DFT results

Task: estimate the PBE+U result for FeBi$_2$ScO$_6$ in R3, rhombohedral (under biaxial strain of -2% in the (0001) plane).
Answer: total magnetic moment per atom 0.50 μB per atom

Q: What does LDA give for TiMoGe4 in P2/c (on the lattice of TiMoSi4)?
A: The DOS within ~0.4 eV of E$_F$ is 0.432 states/eV per atom.

Task: estimate the GGA-PBEsol result for Al$_4$Tb in Imma, orthorhombic (under biaxial strain of -3% in the (001) plane).
Answer: longest Al bond length in the first coordination shell 3.138 Å and out-of-plane strain normal to (001) 1.769 %

Q: What does MS2 give for TaW2Ge3Si3 in I4mm (remark: doubtful: it includes the strain energy of another functional's geometry)?
A: The ΔH$_f$ is -0.16 eV/atom.

Task: estimate the MACE-MPA-0 (machine-learned potential) result for VSi in Amm2, orthorhombic (uniaxial strain ∥ [001]: -0.5%) (remark: doubtful: it relaxed to a cell whose proportions differ from the given one's by over 8%).
Answer: volume per atom 12.9 Å3/atom

Q: What does PBEsol+D3(BJ) give for Li$_4$OS in P-43m, cubic?
A: The reciprocal of the direction-averaged inverse hole effective mass is 1.786 m_e.

Q: What does B3LYP give for AlGa$_2$BP$_4$ in Cm, monoclinic?
A: The computed smallest valence-to-conduction band gap at the same k-point is 2.577 eV.

Q: What does SevenNet-l3i5+D3(BJ) (machine-learned potential) give for KLiSbNbO6 in R3?
A: The arithmetic mean of the Voigt and Reuss shear moduli is 76.44 GPa, the VRH Young's modulus is 190.2 GPa, the C$_{11}$ is 223.5 GPa, the C$_{12}$ is 53.66 GPa, the C$_{13}$ is 81.85 GPa and the C$_{33}$ is 239.0 GPa.

Task: estimate the GGA-PBEsol result for PbZr3O4F6 in Fm-3m.
Answer: volume per atom 11.6 Å3/atom

Q: What does GGA-PBEsol give for B2 HfCo in Pm-3m, cubic (remark: not the ground state; doubtful)?
A: The DOS within ~0.2 eV of E$_F$ is 1.002 states/eV per atom and the maximum site-projected spin moment is 0.718 μB.

Q: What does HSE06 give for a sheet of TiBr2 (on the lattice of ZrBr2)?
A: The electron affinity is 4.19 eV.

Q: What does SevenNet-0 (machine-learned potential) give for wurtzite HgSe in P6$_3$mc, hexagonal (remark: without LO-TO splitting)?
A: The highest optical phonon frequency at Γ is 157 cm^-1.
In the lab, HgSe (F-43m) shows a highest zone-centre phonon of 133 cm⁻¹ (90 K, Raman scattering).

Task: estimate the GGA-PBE result for stannite InZn$_2$CuSe$_4$.
Answer: volume per atom 24.5 Å3/atom

Q: What does vdW-DF-cx give for a two-dimensional (2D) nanosheet of MoSTe?
A: The mean 2D Young's modulus is 109.7 N/m.

Q: What does PET-MAD-S 1.6+D3(BJ) (machine-learned potential) give for InAl2As3 in I-4m2 (remark: without LO-TO splitting)?
A: The highest optical phonon frequency at Γ is 381 cm^-1.

Q: What does GGA-PBE give for NbTaLi$_2$O$_6$ in R-3, rhombohedral (uniaxial strain ∥ [11-20]: -1.5%)?
A: The computed smallest valence-to-conduction band gap at the same k-point is 2.959 eV.

Q: What does PBEsol+D3(BJ) give for In$_2$CdSe$_2$Te$_2$ in C2, monoclinic?
A: The ΔH$_f$ is -0.37 eV/atom.

Task: estimate the GGA-PBEsol result for Ni$_3$FeB$_2$ in Fmm2, orthorhombic (under biaxial strain of +0.75% in the (100) plane).
Answer: computed VBM–CBM gap 0.00 eV

Task: estimate the GGA-PBE result for Sn$_4$Ge$_3$ in C2/m, monoclinic.
Answer: lattice parameter a 13.45 Å, lattice parameter b 4.368 Å, c-axis length 6.738 Å, ρ 6.464 g/cm³, mean nearest-neighbour distance 2.925 Å and conventional unit-cell parameter β 115.9 degrees

Q: What does MACE-MPA-0 (machine-learned potential) give for InTlI$_2$ in P4/mmm, tetragonal?
A: The bulk modulus K is 17 GPa.

Q: What does rev-vdW-DF2 give for NiF$_2$ in R-3m, rhombohedral (external pressure of 3 GPa)?
A: The maximum site-projected spin moment is 1.662 μB.
Experiment gives NiF2 (rutile, P42/mnm) at ambient pressure an ordered moment of 2 μB (for Ni).

Q: What does LDA give for AlGaSb$_2$ in Ima2, orthorhombic?
A: The ΔH$_f$ is -0.12 eV/atom.

Q: What does SevenNet-0 (machine-learned potential) give for zinc blende CdS (+3% [001]/[110] shear strain)?
A: The ΔE vs. the undeformed cell is 1.332 meV per atom and the stress in shear is 0.555 GPa.

Task: estimate the GGA-PBEsol result for Sn$_2$Au$_3$Ni$_3$ in R-3m, rhombohedral.
Answer: volume per atom 15.8 Å3/atom